DFT results

Within SCAN, Al2LaO6Y (I-42m) is found to have a calculated smallest direct gap of 4.202 eV.
Within GW (G0W0@PBE), Mg3O4Zn (Cmmm) is found to have a calculated smallest direct gap of 5.334 eV.
Mg2Sb2Yb (P-3m1) was studied in HSE06 (remark: 4f levels left out), where its calculated smallest direct gap equals 2.016 eV.
MgO4Zn3 (P3m1) ((11-20) plane strained biaxially by -2.4%) was studied in PBEsol, where its calculated smallest direct gap equals 1.003 eV. Experimentally, MgO4Zn3 (alloy, P63mc) has a band gap of 3.83 eV (film, optical absorption).